formula  symmetry  system  method  remark  result  measured
K2TlCl3  Immm  +1.5% biaxial strain in the (100) plane  SevenNet-0 (machine-learned potential)  -  lowest optical phonon at the zone centre (negative if imaginary) 36.61 cm⁻¹  -
ScBi2SbS6  P1  -  HSE06 hybrid DFT  -  calculated band gap 2.40 eV  -
PbSi7C8  F-43m  -  PET-OMAD-S (machine-learned potential)  -  formation energy 0.06 eV per atom  -
Pt7Cu  Fm-3m  -  N12  -  volume 14.7 Å³ per atom  volume 14.77 Å³/atom (diffraction)
Cd2Hg3Te5  R3m  -2% biaxial strain in the (0001) plane  DFT (PBEsol)  -  lowest optical phonon at the zone centre (negative if imaginary) 16.27 cm⁻¹  -
Sn2Si3C3  Pm  on the lattice of Ge2Si3C3  DFT-LDA  -  density of states within about 0.2 eV of the Fermi level 0.185 states/eV per atom  -
AgSnI3  P1  -  DFT (PBEsol)  doubtful  hole mass (harmonic mean over directions) 0.637 m_e  -
Ti6Nb2VZn3  Cmmm  +1.2% biaxial strain in the (001) plane  HSE06 hybrid DFT  -  calculated band gap 0.00 eV  -
EuGe2-type BaSi2  -  -1.5% biaxial strain in the (0001) plane  HSE06 hybrid DFT  -  volume 24.9 Å³ per atom  unstrained BaSi2 (P-3m1): volume 25.20 Å³/atom (diffraction)
Y2ScAlO6  C2/m  -  r2SCAN+D3(BJ)-ATM  -  formation energy -3.74 eV per atom  -
HfTa2W3C6  P4mm  on the lattice of HfTa2Nb3C6  DFT (PBEsol)  -  calculated band gap 0.00 eV  -
AuGaS2  I-42d  -  DFT (PBEsol)  -  volume 20.8 Å³ per atom  -
Cs2Al2Sb2S  C2/m  -  DFT (PBEsol)  -  calculated smallest direct gap 0.967 eV  -
Sr2Mn4PbGe3  Amm2  -  PBEsol+DMFT  -  calculated band gap 0.00 eV  -
TiPtS2Se2  P-3m1  -  BEEF-vdW  doubtful: it relaxed to a cell whose proportions differ from the given one's by over 8%; without LO-TO splitting  highest zone-center phonon frequency 318 cm⁻¹  -
CaAgF4  I4/mcm  -  r2SCAN+SOC  -  volume 13.7 Å³ per atom  -